- Sn₂SiGe₃ in P3m1, V_Ge⁰ (next to 1 Ge and 3 Si), 24-site supercell: PBEsol average outward breathing displacement of the defect's nearest neighbours -0.589 angstrom, maximum displacement of a host atom from its unrelaxed position 2.139 angstrom
- Ge₂Si₃ in C2/m: SevenNet-0 (machine-learned potential) formation energy -0.02 eV atom⁻¹
- HfTa₂C₃ in Immm, V_C⁰ (site 1 of 2), 30-site supercell: LDA DOS within ~0.4 eV of E_F 0.273 states/eV per atom
- Mo₂S₂SeTe in P3m1, V_Se⁰, pure-element reservoirs, 24-atom supercell: LDA (remark: doubtful: it includes the strain energy of another functional's geometry) formation energy 3.26 eV
- PdPtTe₂(112̄0) surface in R3m, 4.0 Å thick film: PBEsol E_vac − E_CBM 4.93 eV
- aluminium antimonide(110) surface, 6.5 Å thick film: HSE06 E_vac − E_VBM 5.26 eV [experiment: ionisation energy = 5.22 eV (single crystal, (110) face, 2e+17 carriers per cm³, 300 K, p-type, photoemission threshold)]
- hafnium titanate(100) surface in Pmn2₁, 3.9 Å thick film: PBEsol+U (remark: doubtful: it includes the strain energy of another functional's geometry) surface energy per unit area 0.56 J/m^2
- RuCoNi(010) surface in P2₁/m, 5.1 Å thick film: vdW-DF vacuum work function 4.16 eV
- Rh2O3(II)-type indium sesquioxide(010) surface, 11.2 Å thick film: PBE calculated E_gap 0.28 eV [experiment: bulk In2O3 (Ia-3): optical gap = 3.7 eV (roughly, the onset of strong absorption, above a weak onset, at an unstated temperature)]
- SnBiSbTe₄ in P2₁/m, freestanding sheet, 2 ML: PBE E_vac − E_VBM 4.77 eV
- Mg₃Zn₃S₂Se₄ in P4̄m2, Fe_Zn (next to 2 S and 2 Se), doped with 16.7% iron: PBEsol a 4.018 angstrom, lattice parameter c 17.08 angstrom, mean dopant–neighbour distance over the 4 closest atoms 2.366 angstrom, atomic volume change ΔΩ/Ω_0 -0.300 %
- FeNiB₂(010) surface in Pmn2₁, 5.1 Å thick film: SevenNet-0 (machine-learned potential) surface energy per unit area 1.65 J/m^2
- SrLa₂O₄ in Cmcm: PBE formation energy -3.14 eV atom⁻¹
- MoAg(010) surface in P2₁/m, 10.2 Å thick film: EAM (force field) (remark: doubtful) surface energy per unit area 1.54 J/m^2
- boron monophosphide in Imm2, Liᵢ⁰, biaxially strained by -1.2% in the (110) plane, cell of 32 atoms: PBEsol maximum displacement of a host atom from its unrelaxed position 0.059 angstrom
- ZrTaB₄ in P6/mmm, Oᵢ⁰, pure-element reservoirs, 24-atom supercell: PBEsol formation energy 1.74 eV